Calculated properties

crystal; symmetry; system; theory; remark; result; expt.
Cs2CeCl6; Fm-3m; (111) surface, 18.3 Å film; r2SCAN+D4; -; electron affinity (EA) 5.28 eV; -
wurtzite cadmium selenide; P63mc; Cr substitutional on Cd, 1 of 18 replaced; DFT-PBEsol; -; ΔE_sub 1.59 eV; -
Ba4Sr2N3H3; C2/m; -; DFT-r2SCAN; doubtful; electron band mass 0.51 m₀; -
(100) tetragonal O1 Sc2 Sn2 Ti2 surface; I4/mmm; d_slab = 4.1 Å; DFT (LDA); doubtful: it includes the strain energy of another functional's geometry; surface energy per unit area 1.61 J/m²; -
Cs2NiCl5; I4mm; -; SevenNet-l3i5+D3(BJ) (machine-learned potential); -; volume 32.7 Å³ per atom; -
hexagonal Ge1 Nb1 Pt1; P-6m2; -; SevenNet-l3i5 (machine-learned potential); -; softest optical mode frequency at q = 0 (negative if unstable) 52.12 cm⁻¹; -
Mo2Ru3Ni3; P-6m2; Pt substituting for Ru, 1 in 9; DFT (LDA); doubtful: it includes the strain energy of another functional's geometry; ΔE_sub -0.62 eV; -
orthorhombic Co1 O4 Sn1 Zn1; Imma; neutral missing Zn atom, supercell size: 28 atoms; SCAN+rVV10; doubtful: the moment doesn't fit the electron count, so bands are partly filled on this k-mesh; "calculated largest energy gap near the Fermi level 0.685 eV; calculated highest occupied to lowest unoccupied eigenvalue gap 0.000 eV"; -
trigonal Bi1 Br6 Hg1 Rb1; P312; -; DFT-PBEsol; -; "G_VRH 3.66 GPa; Young's modulus (Voigt–Reuss–Hill average) 9.86 GPa; c11 23.29 GPa; c12 13.77 GPa; c13 8.39 GPa"; -
Rb2Cu2TiS4; P42/mcm; Sb substituting for Ti, 1 in 4; DFT-HSE06; doubtful; "calculated largest energy gap near the Fermi level 0.954 eV; total spin magnetic moment of the cell 0.000 μ_B; largest local magnetic moment (spin contribution) 0.000 μ_B"; undoped Rb2Cu2TiS4 (P42/mcm): band gap 2.19 eV (optical absorption)
Au2 Pd1 Sn6; -; (100) thin film, film thickness ~10 Å, plane indexed on the ordered lattice, Ge replacing the outermost Sn atoms; DFT (LDA); -; calculated E_gap 0.00 eV; -
(100) tetragonal In3 Ru1 surface; P42/mnm; d_slab = 7.0 Å; DFT-r2SCAN; -; surface energy per unit area 1.46 J/m²; -